First-principles data

| Crystal | Symmetry | System | measured | Functional | Remark | Result |
|---|---|---|---|---|---|---|
| face-centered cubic Ag | - | - | volume 17.06 Å³/atom (diffraction) | DFT-LDA | - | average volume per atom 16.0 Å^3/atom |
| RuNb₂N₃ | P-62m, #189 | - | - | r2SCAN meta-GGA | - | density of states within about 0.4 eV of the Fermi energy 0.686 states/eV per atom |
| SrBaHf₂O₆ | P4/mmm, #123 | under biaxial strain of -0.8% in the (110) plane | - | PBE0@PBE | - | calculated smallest direct gap 6.330 eV |
| CaTiFe₄ | F-43m, #216 | in the CaZrFe₄ lattice | - | rev-vdW-DF2 | doubtful | net spin moment 0.91 Bohr magnetons per atom |
| HfZr₃O₈ | Amm2, #38 | under biaxial strain of +0.5% in the (010) plane | - | DFT (PBEsol) | - | calculated smallest direct gap 4.168 eV |
| rock-salt InSb | Fm-3m | - | - | DFT-LDA | - | density of states within about 0.2 eV of the Fermi energy 0.627 states/eV per atom; mean Fermi speed 10.13 10⁵ m/s |
| delta-TiN | - | - | shear modulus 173 GPa (Brillouin scattering), Young's modulus 350 GPa, C11 625 GPa (cubic), C12 165 GPa (cubic) | r2SCAN meta-GGA | - | density of states within about 0.2 eV of the Fermi energy 0.408 states/eV per atom; mean Fermi speed 7.311 10⁵ m/s; arithmetic mean of the Voigt and Reuss shear moduli 199.1 GPa; Hill-averaged Young's modulus 487.9 GPa; elastic constant C11 614.0 GPa; elastic constant C12 137.6 GPa |
| HgZnSSe | P3m1 | - | - | r2SCAN meta-GGA | without LO-TO splitting | highest phonon wavenumber at q = 0 (without LO–TO splitting) 317 cm^-1 |
| BaCdC2O6 | R-3m | on the lattice of BaMgC2O6 | - | MACE-MPA-0 (machine-learned potential) | - | elastic constant C44 12.92 GPa; Poisson's ratio (Voigt–Reuss–Hill average) 0.407; longitudinal sound speed in the polycrystalline material 5.341 km s⁻¹; S-wave velocity of the polycrystalline material 2.112 km s⁻¹; Debye temperature from elastic constants 304.8 K |
| Ge₄Sn | I-4m2, #119 | - | - | GFN1-xTB (tight binding) | without LO-TO splitting | highest phonon wavenumber at q = 0 (without LO–TO splitting) 238 cm^-1 |
| AlNO₄ | P3₂21, #154 | - | - | r2SCAN meta-GGA | - | energy per atom referenced to the P3121 structure 0.00 meV per atom |
| MgCd₂ZnTe₄ | Cm, #8 | - | - | optB88-vdW | - | electron effective mass m* 0.09 mₑ |
| Na₅NiSN₂ | P4/mmm, #123 | - | - | DFT (PBEsol) | - | net spin moment 0.11 Bohr magnetons per atom |
| SnGeSi₂O₈ | Pm, #6 | under biaxial strain of -1.5% in the (001) plane | - | DFT (PBE) | - | calculated smallest direct gap 2.580 eV |
| Ag₂CuSn | Pmn2₁, #31 | under 4 GPa pressure | - | CHGNet 0.3.0 (machine-learned potential) | - | average volume per atom 17.1 Å^3/atom |
| normal spinel MgIn₂O₄ | - | - | - | PBE+D3 | - | average volume per atom 13.0 Å^3/atom |